At the DFT-PBEsol level, rhombohedral Ni3HgBiS2 (R-3m) shows a V/N of 16 A^3/atom.

According to r2SCAN, averaged at 300 K, orthorhombic CuAuI2 (Pccm) has an avg. mh* of 1.22 m_e.

According to r2SCAN+rVV10, orthorhombic InTa2S4 (Pmm2) has a net magnetic moment μ of 0.0 Bohr magnetons per atom.

At the DFT-PBEsol level, cubic NiSnTe (F-43m) shows an E_f of -0.1 eV atom⁻¹.

As measured, NaBiS2 (alloy, Fm-3m) has a band gap of 1.4 eV (nanostructure, optical absorption). At the G0W0 with spin-orbit coupling level, cubic sodium bismuth sulfide (Fd-3m) shows a calculated bandgap energy of 1.9 eV.

At the r2SCAN+rVV10 level, CaPbBi2 (P4/mmm) shows a V/N of 30 A^3/atom.

According to PET-MAD, in a cluster expansion on structures that the potential relaxed and DFT didn't, Li2LaAg (Cmcm) (pair: Ag Li) has a disordering temperature from a cluster expansion fitted to a machine-learning potential of 764 K, a complete disordering temperature (MLIP-based cluster expansion) of 1926 K, an antisite fraction at 1000 K from an MLIP-based cluster expansion of 44.4 % and an energy of ordering from the cluster expansion of a machine-learned force field of 37 meV/atom.

At the DFT-r2SCAN level, BaHfN2 (P4/nmm) (remark: or more) shows an effective electron mass mn* in the direction of largest mass of 50 m_e.

At the r2SCAN+rVV10 level, orthorhombic indium(I) iodide (Cmcm) shows a conduction-band density of states effective mass of 0.43 m_e, an effective electron mass mn* in the direction of lowest mass of 0.16 m_e, an effective electron mass mn* in the direction of largest mass of 0.55 m_e, an energy separation to the next conduction band at the CBM of 1.03 eV, a DOS effective mass md* for holes of 0.49 m_e and a hole effective mass in the lightest direction of 0.12 m_e.

At the r2SCAN+rVV10 level, PI3 (R3) shows a ferroelectric double-well depth of 85.6 meV/atom and a ferroelectric switching barrier of 85.6 meV/atom.

According to DFT-r2SCAN, orthorhombic CaRhIn2 (Cmcm) has a net magnetic moment μ of 0.0 Bohr magnetons per atom.

According to DFT-r2SCAN, rhombohedral CaSnF6 (R-3) has a density of 3.32 g/cc, a decomposition energy ΔEd (compound minus competing phases) of -90 meV/atom and a cohesive energy Ec of 4.65 eV atom⁻¹.

Measurements on LiFeO2 (cubic, Fm-3m) find a formation enthalpy of -769 kJ/mol (298 K). According to r2SCAN+U, γ-lithium iron(III) oxide (I4_1/amd) has an E_f of -1.9 eV atom⁻¹.

According to DFT-r2SCAN, Ba3GeS4 (Cm) has a density of 4.08 g/cc and a cohesive energy Ec of 4.53 eV atom⁻¹.

At the DFT-r2SCAN level, trigonal Li2BaCdSb2 (P3m1) shows a shear modulus G of 21.8 GPa and an E-modulus of 54.5 GPa.

At the r2SCAN+rVV10 level, ZrSCl6 (P-1) shows an E_f of -1.4 eV atom⁻¹.

At the DFT (LDA) level, rhombohedral Pd2TeSe6 (R-3) shows a V/N of 20 A^3/atom.

At the r2SCAN+U level, rhombohedral Sm2CoAlO6 (R-3) shows an E_f of -3.1 eV atom⁻¹.

According to DFT-PBEsol, trigonal Nb4TcSb (P3m1) has a density of 9.46 g/cc and a total DOS at the Fermi energy of 0.69 per eV per atom.

At the r2SCAN+rVV10 level, tetragonal CsCuICl2 (I4/mcm) shows a calculated bandgap energy of 0.0 eV.

According to DFT-r2SCAN, tetragonal BaRhIrAs2 (I-4m2) has a calculated bandgap energy of 0.0 eV.

Experimentally, YInO3 (P63cm) has a volume of 13.86 Å³/atom (diffraction). At the DFT-r2SCAN level, YInO3 (R3c) shows a V/N of 14 A^3/atom.

At the DFT-r2SCAN level, cubic K2ThWO6 (Fm-3m) shows an E_f of -2.8 eV atom⁻¹.

Measurements on MoO3 (molybdite, Pnma) find a formation enthalpy of -745.2 kJ/mol (298 K). According to r2SCAN+rVV10, ε-molybdenum trioxide has an E_f of -2.1 eV atom⁻¹.